crystal, symmetry, case, functional, remark, result, lab value
In(OH)₃, R-3, -, HSE, -, calculated band gap 4.63 eV, "In(OH)3 (cubic, Im-3): band gap 4.99 eV (powder, UV-vis diffuse reflectance)"
Ca₂Ga₂GeO₇, P2₁, -, r²SCAN, -, energy of a vacancy of O in a face 2.54 eV, -
Sr3Fe2O5, Immm, -, HSE, -, calculated band gap 2.07 eV, -
Ag₂Zn(CO₃)₂, R-3, Mg substituting for Zn (Mg_Zn), "the study of a defect (r2SCAN, against HSE06's band edges, with one trapped carrier's self-interaction removed)", -, "defect's formation energy in mid-gap, under the growth that favours it -0.22 eV", -
(100) CaB₂C₄ surface, Amm2, -, r2SCAN+rVV10, -, surface energy 1.41 J/m², -
(113) Y₂IrGa₈ surface, P4/mmm, -, r²SCAN, -, work function 4.21 eV, -
Li₃Cu₇P₄, C2/m, -, r²SCAN, -, bulk modulus 92 GPa, -
double perovskite LiLa₂MoO₆, -, -, r²SCAN, -, bulk modulus 105 GPa, -
Gd12BiNb3O28, C2/m, -, r²SCAN, the magnetic order is undecided, largest atomic moment 6.88 μB; magnetisation 0.54 T; lead of parallel spins over the best other order -2 meV per magnetic atom, -
(211) TbFe₄Al₈ surface, I4/mmm, -, r²SCAN, -, surface energy 1.89 J/m², -
Sr₃(BO₃)₂, C2/m, -, "r2SCAN+U, at the ground state's structure", -, estimated depth of Eu²⁺'s 5d level below the conduction band 0.37 eV, -
Y₄AgSe₃, Cmmm, -, r2SCAN+rVV10, -, formation energy -1.59 eV per atom, -
Ce₂BiTe, P4/mmm, -, r2SCAN+rVV10, -, volume 34.2 Å³ per atom, -
(10-12) ZrTi₂ surface, P6/mmm, -, r²SCAN, -, work function 3.65 eV, -
Pt₈Sb, I4/mmm, -, r²SCAN, -, density 19.66 g/cm³; energy above competing phases 30 meV/atom; cohesive energy 5.42 eV/atom; states at Fermi level 1.03 per eV per atom, -
Tl₃NbO₄, Imm2, -, HSE, -, calculated band gap 3.35 eV, -
Ag₂HgGeS₄, Pc, -, r2SCAN+rVV10, -, shear modulus 14 GPa; Young's modulus 38 GPa, -
monoclinic Cu₂GeS₃, Cc, -, r2SCANh, -, formation energy -0.45 eV per atom, "formation enthalpy -213.7 kJ/mol (298 K, EMF with Cu4RbCl3I2 solid electrolyte)"
(20-1) Ba₁₆HfSn₇O₃₂ surface, C2/m, -, r²SCAN, -, ionization energy 3.80 eV, -
TiW₂O₈, P-3m1, -, r²SCAN, -, electronic permittivity 4.27, -
(110) MnRuSn₄ surface, I422, -, r²SCAN, "on the second side of (110), next to Ru", barrier to splitting gaseous CH4 in r2SCAN 1.35 eV; transition-state energy for splitting CH4 in r2SCAN 1.35 eV, -
Hg2NpO4, P-1, -, r2SCAN+rVV10, -, largest atomic moment 0.98 μB; magnetisation 0.00 T; lead of parallel spins over the best other order -8 meV per magnetic atom, -
La₃InO₆, Cmc2₁, -, HSE, -, calculated least direct gap 4.41 eV, -
MgHgZn₂S₄, I-42m, -, r2SCAN+rVV10, -, surface energy of the lowest termination of (001) 0.52 J/m², -